Simulation summary

## hexagonal VB₂
DFT (LDA) results
average DOS within approximately ±0.2 eV of the Fermi level: 0.394 states/eV per atom
avg. Fermi velocity vF: 5.045 10⁵ m/s

## TaIr₂Al [P4/mmm, no. 123]
DFT-PBEsol results
electron-phonon resistivity at 300 K: 8 micro-ohm cm

## NaCl-type BaO
DFT-PBEsol results
Hill shear modulus: 37.70 GPa
VRH-averaged elastic modulus E: 97.46 GPa
elastic tensor component C11: 136.6 GPa
elastic tensor component C12: 49.24 GPa
elastic tensor component C44: 34.16 GPa
frequency of the highest optical mode at Γ in the computed cell: 168.0 cm-1
experimental value: shear modulus 36.7 GPa (rock salt, 280 K, adiabatic, Hill average of single-crystal constants, ultrasonic pulse), C11 121 GPa (rocksalt), C12 50 GPa (experimental value quoted from Madelung's handbook), C44 34.4 GPa (cubic, single crystal, 298 K)

## tetragonal PbTiO₃ [P4mm, no. 99], (001) in-plane biaxial strain of +1.6%
optB88-vdW results
V/N: 13 Å³/atom
experimental value: unstrained PbTiO3 (P4mm): volume 12.66 Å³/atom (90 K, diffraction)

## GaAs, uniaxial strain ε = +2.4% along [110]
DFT-PBEsol results
polycrystalline shear wave velocity: 2.844 km s⁻¹
Debye temperature derived from elastic moduli: 330.0 K
experimental value: unstrained GaAs (F-43m): transverse speed of sound 3.35 km/s (single crystal, 300 K, piezoelectrically active shear mode), Debye temperature 360 K (300 K)

## NbIr₃ [Pm3̄m, no. 221]
vdW-DF2 results
V/N: 16 Å³/atom
experimental value: volume 14.75 Å³/atom (diffraction)

## alpha-Ti [P6₃/mmc, no. 194]
DFT-PBEsol results
elastic tensor component C13: 82.09 GPa
elastic tensor component C33: 199.6 GPa
elastic tensor component C44: 41.80 GPa
Hill-averaged Poisson ratio: 0.332
vL (polycrystal): 6.123 km s⁻¹
polycrystalline shear wave velocity: 3.072 km s⁻¹
experimental value: C13 66 GPa (experimental value quoted from Landolt-Börnstein), C33 180.7 GPa (α, hexagonal close-packed, single crystal, 298 K, adiabatic), C44 46.27 GPa (hcp, single crystal, 298 K), Poisson's ratio 0.33 (alpha, hcp, commercially pure), longitudinal speed of sound 5.99 km/s (298 K), transverse speed of sound 3.12 km/s (commercially pure)

## zinc-blende CdTe [F-43m], -1.5% uniaxial strain along [001]
DFT-PBE results
electron effective mass: 0.05 mₑ
experimental value: unstrained CdTe (zincblende, F-43m): electron mass 0.1 m_e

## TaNbC [P3m1, no. 156]
DFT-PBE results
E_f: -0.6 eV per atom

## TiSiC₂ [R3m, no. 160], (0001) in-plane biaxial strain of -0.75%
DFT-PBEsol results
K0: 197 GPa

## zinc-blende ZnS [F-43m], at 6 GPa
B3LYP results
calculated bandgap energy: 4.0 eV
experimental value: ZnS (β, F-43m) at ambient pressure: band gap 3.54 eV (300 K)

## BAl₂P₂As [I4̄m2, no. 119]
DFT (LDA) results
electron effective mass: 0.31 mₑ